| formula | symmetry | case | method | remark | result | experiment |
|---|---|---|---|---|---|---|
| CdPd | P-6m2 | - | r2SCAN | - | atomic volume 17.3 Å3/atom | CdPd (P4/mmm): volume = 16.64 Å³/atom (diffraction) |
| Ag2CuAl | I-4m2 | - | r2SCAN | without LO-TO splitting | maximum zone-center phonon frequency (no LO-TO splitting) 230 cm⁻¹ | - |
| cubic yttrium platinum bismuthide (YPtBi) | F-43m, No. 216 | - | PET-OMAD-S (machine-learned potential) | - | G_VRH 45.01 GPa; Young's modulus E in the Hill approximation 115.9 GPa; elastic tensor component C11 147.2 GPa; elastic tensor component C12 63.10 GPa; elastic tensor component C44 47.09 GPa; Hill-averaged Poisson ratio 0.288 | - |
| tetragonal IrAgCu2 | P4/mmm, No. 123 | - | PBEsol | without LO-TO splitting | maximum zone-center phonon frequency (no LO-TO splitting) 247 cm⁻¹ | - |
| tetragonal ScInN2 | P4/mmm, No. 123 | - | PBEsol | doubtful | average high-frequency dielectric constant 11.28; average lattice thermal conductivity at 300 K 16.29 W/(m K); κ_lat ⊥ c at 300 K 17.27 W/(m K); κL,c(300 K) 14.35 W/(m K); average lattice thermal conductivity of the isotopically pure crystal at 300 K 16.31 W/(m K); directionally averaged long-wavelength refractive index 3.358 | - |
| Li2PdGa | F-43m | - | PBEsol | - | elastic tensor component C44 57.36 GPa; Hill-averaged Poisson ratio 0.319 | - |
| tetragonal MgZn2Se3 | I-4m2, No. 119 | - | PET-OMAD-S (machine-learned potential) | - | ΔEf -0.84 eV atom⁻¹ | - |
| hcp rhenium | P63/mmc, No. 194 | +2.4% biaxial (0001) strain at constant perpendicular cell length | PBEsol | - | c-axis resistivity scaling figure of merit (ρ0λ) 4.694 10⁻¹⁶ Ω m²; strain energy per atom 45.41 meV per atom; average in-plane stress (tensile positive) 19.33 GPa | - |
| rock-salt zirconium nitride | Fm-3m, No. 225 | external pressure of 7.5 GPa | PBEsol | - | atomic volume 11.5 Å3/atom | ZrN (Fm-3m) at ambient pressure: volume = 11.99 Å³/atom (diffraction) |
| BaV2H2 | P-3m1 | - | PW91 | - | near-Fermi-level density of states (DOS, window half-width ≈ 0.2 eV) 0.951 states/eV per atom | - |
| trigonal W2Mo | P-3m1, No. 164 | - | PBE | - | near-Fermi-level density of states (DOS, window half-width ≈ 0.2 eV) 0.503 states/eV per atom; average Fermi velocity 7.685 10⁵ m/s; intraband plasma frequency ωp (isotropic average) 7.746 eV; in-plane Drude plasma frequency 7.686 eV; c-axis unscreened plasma energy 7.864 eV; orientationally averaged ρλ figure of merit 7.577 10⁻¹⁶ Ω m² | - |
| rhombohedral zinc silicon nitride (ZnSiN2) | R3m, No. 160 | - | SevenNet-l3i5+D3(BJ) (machine-learned potential) | - | elastic tensor component C44 70.04 GPa; Hill-averaged Poisson ratio 0.310; polycrystalline P-wave velocity 8.033 km/s; speed of sound (shear waves, polycrystal) 4.216 km/s; θD from elastic constants 641.5 K | - |
| copper (Cu) | - | +2.25% biaxial (001) strain at constant perpendicular cell length | RPBE | - | (ρλ)_ab 7.110 10⁻¹⁶ Ω m²; c-axis resistivity scaling figure of merit (ρ0λ) 7.175 10⁻¹⁶ Ω m²; strain energy per atom 9.524 meV per atom; average in-plane stress (tensile positive) 4.925 GPa | - |
| AlB2-type scandium diboride | P6/mmm, No. 191 | under biaxial strain of +1.6% in the (10-10) plane | PBE | - | atomic volume 10.3 Å3/atom | unstrained ScB2 (P6/mmm): volume = 10.08 Å³/atom (diffraction) |
| hexagonal Mo2CSi | P-6m2, No. 187 | - | r2SCAN | - | orientationally averaged ρλ figure of merit 15.16 10⁻¹⁶ Ω m²; (ρλ)_ab 19.36 10⁻¹⁶ Ω m²; c-axis resistivity scaling figure of merit (ρ0λ) 10.58 10⁻¹⁶ Ω m²; Hill-averaged Poisson ratio 0.259; polycrystalline P-wave velocity 7.846 km/s; speed of sound (shear waves, polycrystal) 4.474 km/s | - |
| rock-salt niobium carbide | - | - | PBEsol | - | bulk elastic modulus 322 GPa | bulk modulus = 296 GPa |
| Ru2MoNi | P-6m2 | - | WC | - | near-Fermi-level density of states (DOS, window half-width ≈ 0.2 eV) 1.305 states/eV per atom; average Fermi velocity 3.113 10⁵ m/s | - |
| galena (PbS) | Fm-3m | -1.5% biaxial strain in the (111) plane | r2SCAN | - | strain energy per atom 3.288 meV per atom; average in-plane stress (tensile positive) -1.304 GPa | - |
| rock-salt lithium bromide | Fm-3m, No. 225 | - | PET-OMAD-S (machine-learned potential) | - | atomic volume 19.8 Å3/atom | volume = 20.81 Å³/atom (diffraction) |
| hexagonal titanium diboride | - | - | PET-OMAD-S (machine-learned potential) | - | bulk elastic modulus 242 GPa | bulk modulus = 240 GPa (hexagonal, from single-crystal elastic constants) |
| cubic zinc oxide (ZnO) | F-43m, No. 216 | under biaxial strain of +0.75% in the (001) plane | PBEsol | - | computed smallest valence-to-conduction band gap at the same k-point 0.579 eV | unstrained ZnO (zinc blende, F-43m): band gap = 3.27 eV |
| trigonal TaVC2 | P-3m1, No. 164 | - | revPBE | - | computed VBM–CBM gap 0.00 eV | - |
| rhombohedral Mg3S2 | R32, No. 155 | - | PET-OMat-S (machine-learned potential) | - | atomic volume 21.2 Å3/atom | - |
| rock-salt lanthanum phosphide | - | - | PBEsol | - | lattice parameter a 5.977 Å; volumetric mass density 5.285 g/cm^3; average distance from each atom to its closest neighbor 2.988 Å | a = 6.01 Å (rock-salt), density = 5.22 g/cm³ |
| tetragonal ZrRuNiSi2 | I-4m2, No. 119 | - | r2SCAN | - | lattice parameter a 3.817 Å; c 9.926 Å; volumetric mass density 7.052 g/cm^3; average distance from each atom to its closest neighbor 2.442 Å | - |
| L12 hafnium trialuminide | Pm-3m, No. 221 | - | PBE | - | computed VBM–CBM gap 0.00 eV | HfAl3 (I4/mmm): band gap = 0 eV (metallic, no gap) |
| rutile-type palladium(II) fluoride | P42/mnm, No. 136 | - | PBEsol | without LO-TO splitting | maximum zone-center phonon frequency (no LO-TO splitting) 393 cm⁻¹ | - |
| Al | Fm-3m | +0.8% biaxial strain in the (111) plane | PBEsol | - | lattice parameter a 4.027 Å; volumetric mass density 2.744 g/cm^3; average distance from each atom to its closest neighbor 2.834 Å; minimum first-shell distance around Al 2.834 Å; longest Al–X distance (X = first-shell neighbor) 2.861 Å; strain perpendicular to the (111) plane -0.650 % | unstrained Al (Fm-3m): density = 2.699 g/cm³ (nominal density); unstrained Al (fcc, Fm-3m): a = 4.05 Å (298 K, X-ray diffraction) |
| MoNbSi | P3m1 | - | PBEsol | without LO-TO splitting | maximum zone-center phonon frequency (no LO-TO splitting) 417 cm⁻¹ | - |
| rhombohedral magnesium cyanamide (MgCN2) | R-3m, No. 166 | - | MACE-MPA-0 (machine-learned potential) | - | atomic volume 11.5 Å3/atom | - |
| rhombohedral dibarium nitride (Ba2N) | R-3m, No. 166 | under biaxial strain of -2.4% in the (0001) plane | r2SCAN | - | lattice parameter a 3.917 Å; c 23.12 Å; volumetric mass density 4.681 g/cm^3; average distance from each atom to its closest neighbor 2.719 Å; minimum first-shell distance around N 2.719 Å; longest N–X distance (X = first-shell neighbor) 2.719 Å | unstrained Ba2N (R-3m): a = 4.029, c = 22.425 Å (293 K) |
| hcp yttrium | - | under biaxial strain of +1.5% in the (0001) plane | r2SCAN | - | near-Fermi-level density of states (DOS, window half-width ≈ 0.2 eV) 1.837 states/eV per atom; average Fermi velocity 2.884 10⁵ m/s; intraband plasma frequency ωp (isotropic average) 3.900 eV; in-plane Drude plasma frequency 3.199 eV; c-axis unscreened plasma energy 5.016 eV; orientationally averaged ρλ figure of merit 10.97 10⁻¹⁶ Ω m² | - |